Calculated properties

PBE+D3 gives rutile MnF2 [P42/mnm] (remark: D3 may have made this false) a lattice constant a of 4.890 Å and a lattice constant c of 3.312 Å. In experiments on it, a = 4.87, c = 3.28 Å (rutile).
r²SCAN predicts that NaGe3P3 [Pmc21, orthorhombic] has a lattice constant a of 3.630 Å, a lattice constant b of 8.412 Å and a lattice constant c of 10.444 Å. Measurements on it find a = 3.628, b = 8.407, c = 10.332 Å (93 K, diffraction, on the paper's own axes).
r2SCAN0 predicts that eulytite-type Bi4Ge3O12 has an elastic constant C33 of 123 GPa, an elastic constant C44 of 47.0 GPa and an elastic constant C66 of 47.0 GPa. Measurements on it find a C44 of 43.6 GPa (single crystal, 298 K).
r²SCAN predicts that CaCu5-type LaNi5 has a spin moment of Ni of 0.50 μB.